Simulation summary

According to GGA-PBEsol, AlPdCuAg [F-43m, #216] has an electronic DOS in a window of about ±0.2 eV centered on the Fermi energy of 0.323 states/eV per atom and an average Fermi velocity of 10.80 10⁵ m/s.
At the GGA-PBE level, HgCd6SeTe6 [Cm, #8] (remark: doubtful: the gap is so narrow that the bands may be inverted) shows a CBM effective mass of 0.03 m_0.
At the Stillinger-Weber (force field) level, Hg2Cd4SSe5 [P3m1, #156] ((11-20) plane strained biaxially by -0.8%) shows an atomic volume of 27 Å³ per atom.
According to PBE+SOC, ordered NbAs0.5P0.5 [Imm2, #44] (remark: doubtful: the k-mesh, or the interpolation on it, may be too coarse) has an average Fermi velocity of 3.072 10⁵ m/s.
At the PW91 level, Ru2CaPAs [I4mm, #107] (remark: doubtful: it includes the strain energy of another functional's geometry) shows a ΔE_f of -0.8 eV atom⁻¹.
At the SevenNet-0+D3(BJ) (machine-learned potential) level, a nanosheet of HfSe2 shows a lowest Γ-point phonon frequency excluding acoustic modes (imaginary reported as negative) of 102.3 1/cm.
According to WC, a nanosheet of CrSBr has an IP of 5.9 eV.
At the GGA-PBE level, LiCuClBr [P3m1] shows a theoretical electronic band gap of 1.4 eV.
According to optB88-vdW, SrGeCl4 [P4/nmm, #129] has a CBM effective mass of 0.60 m_0.
According to r²SCAN, GaInZnTe4 [C2, #5] has a ΔE_f of -0.5 eV atom⁻¹.
At the non-SCC DFTB (tight binding) level, SiO2 [P6322, #182] (P = 6 GPa) shows an atomic volume of 13 Å³ per atom. In experiments on SiO2 (P3221) at ambient pressure, the volume is 12.54 Å³/atom (diffraction).
At the GFN1-xTB (tight binding) level, TiWS2Se2 [P3m1, #156] (remark: doubtful: it relaxed to a cell whose proportions differ from the given one's by over 8%) shows a bulk modulus B of 56 GPa.
According to PBE+D3(BJ), ordered GaTe0.5Se0.5 [P-6m2, #187] has an a-axis length of 3.934 Å, a unit-cell parameter c of 16.29 Å, a mass density of 5.265 g/cm³, a mean nearest-neighbour (NN) spacing of 2.516 Å, a min. Ga–1NN distance of 2.439 Å and a distance from gallium to the furthest atom in its first coordination sphere of 2.641 Å.
At the SCAN level, ordered Sn0.5Si0.5C [P-4m2, #115] (remark: doubtful: it includes the strain energy of another functional's geometry) shows a ΔE_f of 0.3 eV atom⁻¹.
According to HSE06@PBE, ordered AlP0.25Sb0.75 [Pmm2, #25] ((001) plane strained biaxially by +1%) has a theoretical electronic band gap of 1.2 eV.
At the GGA-PBEsol level, In3ScO6 [R3, #146] (remark: doubtful) shows a harmonic average of the effective mass of holes over crystal directions of 1.905 m_0.